Simulation summary

## monoclinic Cu2GeSe3 (space group Cm)
GGA-PBEsol results
mass density: 5.621 g/cm³
average nearest-neighbor distance: 2.371 angstrom
lattice parameter a: 6.870 angstrom
b: 11.81 angstrom
unit cell dimension c: 6.756 angstrom
conventional-cell β: 109.7 °
experiment: Cu2GeSe3 (ZnS type): density 5.65 g/cm³ (directly measured, not X-ray)

## trigonal Ge15Pb (space group P3m1)
PET-OMat-S (machine-learned potential) results
stiffness matrix element C44: 29.80 GPa
ν (Hill average): 0.225
longitudinal sound velocity vl (polycrystalline): 4.216 km/s
polycrystalline shear wave velocity: 2.512 km/s
Debye temperature ΘD from the average sound velocity: 282.8 K

## Nb2Se3Te, freestanding sheet, under an in-plane biaxial strain of +1%
DFT-LDA results
remark: doubtful
work function Φ: 5.69 eV

## orthorhombic Se2Si (space group Ibam), uniaxially strained by -3.6% along [001]
PBE+D3 results
atomic volume: 27.9 Å3/atom
experiment: unstrained Se2Si (Ibam): volume 28.25 Å³/atom (diffraction)

## InGaSSe, sheet, -1.5% biaxial strain in its plane
HSE results
calculated direct gap Eg,dir: 2.475 eV

## trigonal Ge3Sn (space group P-3m1), +0.8% equibiaxial strain in (0001)
GGA-PBE results
E_strained − E_unstrained: 1.151 meV/atom
direction-averaged in-plane stress σip (positive for tension): 0.890 GPa

## monoclinic Mo3ReS4Te4 (space group Pm), at p = 2 GPa
SCAN results
DOS within ~0.4 eV of EF: 0.312 states/eV per atom

## orthorhombic FeNiPt2 (space group Cmmm)
DFT-LDA results
DOS within ~0.4 eV of EF: 1.240 states/eV per atom
maximum local spin moment: 2.826 μB